chalcopyrite AgAlSe$_2$; revPBE; computed E$_{gap}$: 1.17 eV; vs experimental value: band gap = 2.55 eV
LiFePO4 (space group Pnma); B3LYP; computed smallest direct gap: 4.12 eV
D022 TiAl$_3$; HSE06 hybrid DFT; atomic volume: 15.7 A^3/atom
cadmium thiogallate (CdGa$_2$S$_4$), using the r²SCAN-relaxed structure; an optimally tuned hybrid with spin-orbit coupling; computed E$_{gap}$: 3.81 eV; vs experimental value: band gap = 3.54 eV (photoconductivity response)
fcc Ni; B3LYP; Ni spin moment: 0.88 μB; vs experimental value: ordered moment = 0.62 μB (for Ni, neutron scattering)
layered perovskite Nd$_2$Ti$_2$O$_7$; BLYP; ΔH$_f$: -3.41 eV/atom
B2 TiFe; r2SCAN+rVV10; Ti spin moment: 0.00 μB; Fe spin moment: 0.00 μB
rock salt LiCl, using the r²SCAN-relaxed structure; HSE06 hybrid DFT; computed smallest direct gap: 7.78 eV; vs experimental value: band gap = 9.5 eV (approximate, exciton absorption not clearly separated, optical absorption)